Calculations on trigonal Ta$_2$Ti$_3$ (P3m1) with PET-OMAD-S (machine-learned potential) yield a volume of 17.3 A^3/atom.

Calculations on rhombohedral Al$_2$BrP (R$\bar{3}$m) (external pressure of 2 GPa) with DFT-LDA yield a volume of 19.0 A^3/atom.

With SCAN, we obtain for trigonal Co$_2$Pd (P$\bar{3}$m1) a volume of 12.2 A^3/atom.

With PET-OMat-S (machine-learned potential), we obtain for Rb4Au7Sn2 (R-3m) (+0.75% uniaxial strain along [0001]) a volume of 31.9 A^3/atom. In experiments on unstrained Rb4Au7Sn2 (R-3m), the volume is 29.88 Å³/atom (diffraction).

Calculations on hexagonal ordered AgGa$_{0.5}$Al$_{0.5}$O$_2$ (P$\bar{6}$m2) (biaxial ε$_∥$ = +0.8%, (10$\bar{1}$0) plane) with PET-OMat-S (machine-learned potential) yield a volume of 12.1 A^3/atom.

Calculations on monoclinic Li$_5$O$_5$Sb (C2/m) with PET-OMAD-S+D3(BJ) (machine-learned potential) yield a volume of 9.4 A^3/atom. Experiment gives Li5O5Sb (C2/m) a volume of 9.64 Å³/atom (diffraction).

Calculations on monoclinic indium monoselenide (C2/m) with PET-OMat-S+D3(BJ) (machine-learned potential) yield a volume of 25.2 A^3/atom.

Calculations on tetragonal In$_5$N$_2$Sb$_3$ (I$\bar{4}$m2) (biaxial ε$_∥$ = +0.8%, (001) plane) with PET-OMat-S (machine-learned potential) yield a volume of 27.1 A^3/atom.

Calculations on monoclinic O$_6$Si$_2$Sn (C2) (ε_[100] = -0.5%, uniaxial) with MACE-MPA-0+D3(BJ) (machine-learned potential) yield a volume of 14.0 A^3/atom.

With SevenNet-l3i5 (machine-learned potential), we obtain for orthorhombic Al$_3$As$_2$Sb (C222$_1$) a volume of 26.1 A^3/atom.

Calculations on cubic CoMnS (F$\bar{4}$3m) with revTPSS yield a volume of 13.0 A^3/atom.

Calculations on cubic BaTiO3 (Pm-3m) (at 2 GPa) with DFT (PBE) yield a volume of 13.0 A^3/atom. Experimentally, BaTiO3 (Pm-3m) at ambient pressure has a volume of 13.61 Å³/atom (diffraction).

With PET-MAD-S 1.6 (machine-learned potential), we obtain for geikielite (magnesium titanate) a volume of 10.2 A^3/atom. Measurements on it find a volume of 10.25 Å³/atom (diffraction).

With r2SCAN meta-GGA, we obtain for orthorhombic P$_2$S$_6$Ti (Fdd2) a volume of 26.1 A^3/atom. In the lab, it shows a volume of 24.13 Å³/atom (diffraction).

With DFT (PBEsol), we obtain for monoclinic O$_5$TaV (Pm) (external pressure of 4.5 GPa) a volume of 11.7 A^3/atom. As measured, O5TaV (Pnma) at ambient pressure has a volume of 16.19 Å³/atom (diffraction).

With r²SCAN+D3(BJ), we obtain for β-BiI (C2/m) a volume of 40.9 A^3/atom. Experiment gives it a volume of 39.78 Å³/atom (diffraction).

With PET-OMAD-S (machine-learned potential), we obtain for tetragonal ordered Cs$_{0.6}$Rb$_{0.4}$Br$_{0.4}$I$_{0.6}$ (I4/mmm) (ε_[001] = +0.8%, uniaxial) a volume of 49.6 A^3/atom.

Calculations on WMoO4 (P-6m2) (-1% biaxial strain in the (0001) plane) with PBE+D3(BJ) yield a volume of 11.3 A^3/atom.

Calculations on TlBiS2 (R-3m) (+0.75% biaxial strain in the (0001) plane) with DFT (PBE) yield a volume of 28.1 A^3/atom. Experimentally, unstrained TlBiS2 (R-3m) has a volume of 26.59 Å³/atom (295 K, diffraction).

Calculations on Li4ClI3 (P3m1) with PBE+D3(BJ) yield a volume of 27.7 A^3/atom.

With PBE+D3(BJ), we obtain for gray selenium (Se) (biaxial ε$_∥$ = -1.2%, (10$\bar{1}$0) plane) a volume of 24.2 A^3/atom. Experiment gives unstrained Se (P3121) a volume of 27.26 Å³/atom (diffraction).

With PET-OMAD-S+D3(BJ) (machine-learned potential), we obtain for Ba2ZrPbO6 (P4/mmm) (-3% biaxial strain in the (001) plane) a volume of 14.2 A^3/atom.

Calculations on tetragonal Al$_4$CuMn (I422) with SevenNet-0 (machine-learned potential) yield a volume of 15.2 A^3/atom.

With MACE-MPA-0 (machine-learned potential), we obtain for rhombohedral ordered Ta$_{0.5}$Nb$_{0.5}$Co$_2$ (R$\bar{3}$m) (biaxial ε$_∥$ = +3%, (0001) plane) a volume of 13.2 A^3/atom.

With PBE+D3(BJ), we obtain for WTaS3Se (P3m1) a volume of 18.7 A^3/atom.

With r2SCAN meta-GGA, we obtain for AlB2-type hafnium diboride a volume of 9.9 A^3/atom. When it is measured, the volume is 9.90 Å³/atom (diffraction).

Calculations on MnS2 (Fd-3m) (spins ferromagnetic) with DFT (PBE) yield a volume of 18.7 A^3/atom. In experiments on MnS2 (Pa-3), the volume is 18.76 Å³/atom (diffraction).

With PET-MAD-S 1.6 (machine-learned potential), we obtain for orthorhombic AlBrCuN (I2$_1$2$_1$2$_1$) (biaxial ε$_∥$ = +1.6%, (001) plane) a volume of 16.6 A^3/atom.

With PET-OMAD-S (machine-learned potential), we obtain for Pb2SSe (Fd-3m) a volume of 27.1 A^3/atom.

Calculations on orthorhombic AlIn$_2$P$_2$Sb (Imm2) (biaxial ε$_∥$ = -3%, (001) plane) with MACE-MPA-0 (machine-learned potential) yield a volume of 26.7 A^3/atom.

With DFT (PBE), we obtain for orthorhombic AsBCr$_2$Dy (Cmcm) a volume of 14.9 A^3/atom.

Calculations on tetragonal silver indium sulfide (biaxial ε$_∥$ = +2%, (110) plane) with DFT (PBEsol) yield a volume of 24.3 A^3/atom. As measured, unstrained AgInS2 (I-42d) has a volume of 24.16 Å³/atom (diffraction).